First-principles data

Within PBEsol, antifluorite Na$_{2}$S is found to have a modulus of rigidity (Hill average) of 18.30 GPa, a Hill Young's modulus E$_{H}$ of 45.49 GPa, a c$_{11}$ of 55.42 GPa, a c$_{12}$ of 16.59 GPa and a c$_{44}$ of 17.58 GPa. As measured, it has a C11 of 81.4 GPa (antifluorite), a C12 of 33.4 GPa (antifluorite) and a C44 of 21.3 GPa (antifluorite).
RuAl in P3m1 (on the lattice of AgAl) was studied in r2SCAN, where its average DOS within approximately ±0.2 eV of the Fermi level equals 0.673 states/eV per atom, its average v$_{F}$ equals 3.142 10⁵ m/s, its intraband plasma frequency ω$_{p}$ (isotropic average) equals 3.577 eV, its bare in-plane plasma frequency ω$_{p}$,ab equals 3.979 eV, its intraband plasma energy for polarisation parallel to the c axis equals 2.594 eV and its (ρλ)_avg over directions equals 14.33 10⁻¹⁶ Ω m².
Within PET-OMat-S (machine-learned potential), rhombohedral Al$_{4}$C$_{3}$ in R$\bar{3}$m (+2.25% uniaxial strain along [0001], other dimensions held) is found to have a strain energy E$_{s}$ of 6.066 meV atom⁻¹ and a uniaxial stress (tension positive) of 7.256 GPa.
VTaC$_{2}$ in P$\bar{6}$m2 was studied in PBEsol, where its ΔH$_{f}$ equals -0.37 eV/atom.
Within PBE, ScTiN$_{2}$ in P4/mmm is found to have a calculated VBM–CBM gap of 0.00 eV.
CaCN$_{2}$ in R$\bar{3}$m (at 10 GPa) was studied in r2SCAN, where its calculated direct band gap equals 4.606 eV.
CdCl$_{2}$ in R$\bar{3}$m (at 6 GPa) was studied in PBE+D3(BJ), where its lowest zone-centre optic mode frequency (negative when imaginary) equals 157.6 cm-1 and its in-plane (⊥ c) lattice thermal conductivity at 300 K equals 4.232 W/(m K).
NaCl (+1.6% uniaxial strain along [110]) was studied in PET-OMat-S (machine-learned potential), where its volume per atom equals 23.3 A^3/atom. As measured, unstrained NaCl (Fm-3m) has a volume of 22.43 Å³/atom (298 K, diffraction).